First-principles data

HSE06 predicts that O2P2Te in I4/mmm has a theoretical E_gap of 0.00 eV.

PBEsol gives Al3Fe2Ni in P4/mmm a cell volume per atom of 11.5 A^3/atom.

r²SCAN gives CdMgNSc in Pm (ordering with Pm symmetry, 33% of pairs unlike) a total energy with respect to the P2/m-ordered phase of -13.90 meV per atom.

r²SCAN gives CdGa3 in Cmmm (+2% uniaxial strain along [010]) (remark: doubtful) an E_strain of 0.981 meV per atom.

HSE06 gives HfNi2Si2Ti in R3m a cell parameter a of 3.976 Å, a unit cell dimension c of 19.54 Å, a theoretical density of 7.447 g/cm3, a nearest-neighbor distance averaged over all atoms of 2.386 Å, a smallest first-neighbour distance of titanium of 2.367 Å and a longest Ti bond length in the first coordination shell of 2.423 Å.

HSE12 gives CaIrLa2O6 in R-3 a largest local magnetic moment (spin contribution) of 0.750 μ_B.

SevenNet-0 (machine-learned potential) predicts that F6MnTl in R-3 has a softest optical mode frequency at q = 0 (negative if unstable) of -321.1 cm-1.

r²SCAN gives Br4CrLi2 in C2/m (+1.6% (010) biaxial strain) a cell volume per atom of 24.1 A^3/atom.

r²SCAN predicts that Hf2RhZn3 in P4mm has a theoretical E_gap of 0.00 eV.

OFR2 predicts that Ag2GeMnS4 in I-4 (magnetic ordering: UUD) has a theoretical E_gap of 0.93 eV.

PBEsol predicts that GaNiPdRh in F-43m (-1% (001) biaxial strain) has a cell volume per atom of 13.0 A^3/atom.

PET-OMAD-S (machine-learned potential) gives P2ScTa in P4/mmm a cell volume per atom of 16.5 A^3/atom.

optB86b-vdW+U+SOC predicts that Al2CeNi in Cmcm has a density of electronic states g(E) within roughly 0.2 eV on either side of the Fermi level of 2.146 states/eV per atom, a largest local magnetic moment (spin contribution) of 0.467 μ_B and a magnitude of the largest atomic orbital magnetic moment of 0.592 μ_B.

MACE-MPA-0+D3(BJ) (machine-learned potential) gives C6H13ClN2 in Cmc2_1 (under 1 GPa pressure) (remark: without LO-TO splitting) a top zone-centre optical mode of 3073 cm-1.

rev-vdW-DF2 predicts that C9H7As3 in P-1 has a theoretical E_gap of 0.85 eV.

SCAN+rVV10 predicts that C10H12N2 in Cc (under 1.5 GPa pressure) has a cell volume per atom of 7.8 A^3/atom. In the lab, C10H12N2 (Cc) at ambient pressure shows a volume of 8.86 Å³/atom (100 K, diffraction).